DFT results

We ran r²SCAN on Cu$_2$MnGeSe$_4$ in Pmn2$_1$ and found that its calculated band gap is 0.5 eV. In the lab, it shows a band gap of 1.48 eV.